{"formula": "ordered In0.5Ga1.5O3", "sg": "R3, #146", "case": "(0001)-plane biaxial strain: +3%", "xc": "LDA", "strain along the (0001) plane normal [%]": -2.460}
{"formula": "Mo2O3S3", "sg": "Cmm2, #35", "xc": "r²SCAN+rVV10", "formation energy [eV atom⁻¹]": -1.1}
{"formula": "bismuth(III) telluride", "sg": "R-3m, #166", "xc": "PBEsol+D3(BJ)", "calculated Eg [eV]": 0.2, "lab value": "band gap 0.14 eV (rhombohedral, ceramic, 300 K, FTIR optical absorption)"}
{"formula": "LaScAl2O6", "sg": "R32", "case": "at 7.5 GPa", "xc": "PET-OMat-S (machine-learned potential)", "cell volume per atom [Å3/atom]": 10}
{"formula": "YLi2", "sg": "Fd-3m, #227", "case": "using the Li2Ca cell parameters", "xc": "WC", "calculated Eg [eV]": 0.0}
{"formula": "Tl2Cs2Br3Cl3", "sg": "Fmm2, #42", "case": "+1.6% [010] uniaxial strain", "xc": "PBEsol", "strain-induced change in total energy [meV/atom]": 0.839, "uniaxial stress σ (positive in tension) [GPa]": 0.509}
{"formula": "NbTiO4", "sg": "I-4m2, #119", "xc": "r2SCAN", "electronic DOS in a window of about ±0.2 eV centered on the Fermi energy [states/eV per atom]": 0.426, "spin polarisation near the Fermi level [%]": 78.84, "largest single-site spin moment (m_max) [μ_B]": 0.400}
{"formula": "Al4SbPAs2", "sg": "Pm", "case": "-3% biaxial strain in the (001) plane, other dimensions held", "xc": "PBE", "strain-induced change in total energy [meV/atom]": 23.59, "average of the two in-plane principal stresses (tension taken as positive) [GPa]": -5.487}
{"formula": "InBP2", "sg": "P-4m2, #115", "xc": "PET-OMat-S (machine-learned potential)", "c44 [GPa]": 67.73, "Poisson's ratio (Hill)": 0.282, "Vickers hardness HV from an empirical formula [GPa]": 7.149, "polycrystalline longitudinal sound velocity [km/s]": 6.011, "transverse wave speed cT in a polycrystalline solid [km/s]": 3.312, "Debye temperature from elastic constants [K]": 419.0}
{"formula": "WC-type niobium mononitride", "case": "(0001)-plane biaxial strain: -0.8%", "xc": "PBE", "lowest zone-center optical phonon frequency (negative if imaginary) [1/cm]": 515.1}
{"formula": "SnSi6C3", "sg": "Cm, #8", "case": "pressure: 9 GPa", "xc": "r2SCAN", "electronic DOS in a window of about ±0.2 eV centered on the Fermi energy [states/eV per atom]": 0.186}
{"formula": "Si2GeN4", "sg": "P21/m, #11", "case": "uniaxially strained by +2% along [010], zero transverse strain", "xc": "PBEsol", "lowest zone-center optical phonon frequency (negative if imaginary) [1/cm]": 133.5}